Computed values

Calculations on Sn2SiO6 (C2/c) with DFT-r2SCAN yield a modulus of rigidity of 18 GPa and a Young's modulus E of 47 GPa. With an optimally tuned hybrid (PBE-based, with a spin-orbit correction), we obtain for Na4WO5 (P-1) a min. direct gap minus Eg (optimally tuned hybrid DFT) of 0.02 eV. With DFT-HSE06, we obtain for Rb2CuTaSe4 (Fddd) a theoretical electronic band gap of 2.92 eV. With r2SCAN+U, we obtain for Ca2CoTeO6 (P21/c) a mass density of 5.11 g cm⁻³ and a signed distance to the hull of all other phases (positive above) of -16 meV atom⁻¹. Calculations on Cr on Y's site in Ba2Y2O5 (C2/m) with the study of a defect (r2SCAN, against HSE06's band edges) yield a formation energy of the defect with the Fermi level at mid-gap, under growth conditions that favour it of 1.52 eV. Calculations on CrFe3 (Pm-3m) with DFT-r2SCAN yield a modulus of rigidity of 37 GPa and a Young's modulus E of 102 GPa. With DFT-r2SCAN, we obtain for Au2Ga (131) (Cmc21) a γ_surf of 0.66 J/m^2. With DFT-r2SCAN, we obtain for AuSi29N40 (P1) a volume per atom of 10.5 Å³ per atom. Calculations on Hg4BeSe5 (I-4) with r2SCAN+rVV10 yield a mass density of 7.70 g cm⁻³, a signed distance to the hull of all other phases (positive above) of 35 meV atom⁻¹ and a cohesive energy per atom of 2.38 eV/atom. With DFT-r2SCAN, we obtain for the (20-3) surface of Ti3Nb2C4 (C2/m) a workfunction of 3.87 eV. With DFT-r2SCAN, we obtain for SrMo6Te6 (P-6) a formation enthalpy of -0.55 eV/atom. With DFT-HSE06, we obtain for TlPt2S3 (P-3m1) a volume per atom of 22.9 Å³ per atom. Calculations on Ce5AgSn3 (P63/mcm) with r2SCAN+rVV10 yield a formation enthalpy of -0.65 eV/atom. Calculations on La3BiSe6 (Cmc21) with r2SCAN+rVV10 yield a formation enthalpy of -1.82 eV/atom. Calculations on NaZr3N4 (Cmmm) with DFT-r2SCAN yield a modulus of rigidity of 156 GPa and a Young's modulus E of 375 GPa. Calculations on Sn7GeO16 (Immm) with DFT-r2SCAN yield a mass density of 6.84 g cm⁻³, a signed distance to the hull of all other phases (positive above) of 20 meV atom⁻¹ and a cohesive energy per atom of 4.85 eV/atom. With DFT-r2SCAN, we obtain for the (130) surface of Ti3ZnO (Cmcm) a γ_surf of 1.83 J/m^2. With DFT-r2SCAN, we obtain for LaMg5Ni2 (Immm) a bulk modulus B of 54 GPa. With DFT-r2SCAN, we obtain for LaScCu2Si2 (P-3m1) a mass density of 5.53 g cm⁻³, a signed distance to the hull of all other phases (positive above) of -10 meV atom⁻¹, a cohesive energy per atom of 4.87 eV/atom and an electronic DOS g(EF) of 0.34 per eV per atom. With r2SCAN+U, we obtain for Sr7CuW16O48 (P1) a theoretical electronic band gap of 1.37 eV. Calculations on Tl2PbZrSe4 (C2/c) with r2SCAN+rVV10 yield a bulk modulus B of 44 GPa. Calculations on Sc2ZrN3 (P2/m) with r2SCAN+rVV10 yield a formation enthalpy of -2.23 eV/atom. With DFT-r2SCAN, we obtain for L-SbOF (Pnma) a formation enthalpy of -1.91 eV/atom. With DFT-HSE06, we obtain for Ca2ZnN2 (I4/mmm) a theoretical electronic band gap of 1.65 eV. Experimentally, it has a band gap of 1.6 eV (crystalline Ca2ZnN2, powder). Calculations on Ti4GaN2 (20-21) (P63/mmc) with DFT-r2SCAN yield a γ_surf of 2.00 J/m^2. Calculations on Ba4VN4 (P-1) with DFT-HSE06 yield a theoretical electronic band gap of 0.42 eV. With r2SCAN+rVV10, we obtain for La3AgSnSe7 (P63) a mass density of 6.22 g cm⁻³, a signed distance to the hull of all other phases (positive above) of -19 meV atom⁻¹ and a cohesive energy per atom of 4.81 eV/atom. Experimentally, La3AgSnSe7 (P63) has a density of 6.29 g/cm³ (hexagonal, single crystal, X-ray density). Calculations on A15 Nb3Te with DFT-r2SCAN yield a bulk modulus B of 177 GPa. With r2SCAN+rVV10, we obtain for Y2O2(O2) (C2/m) a formation enthalpy of -3.30 eV/atom. With DFT-r2SCAN, we obtain for Mg5Pt3 (P63/mcm) a volume per atom of 17.6 Å³ per atom. Calculations on Zr5Te4 (210) (I4/m) with DFT-r2SCAN yield a workfunction of 3.51 eV. With DFT-r2SCAN, we obtain for KCuPdSe5 (P21/m) a net spin moment of 0.00 μB/atom.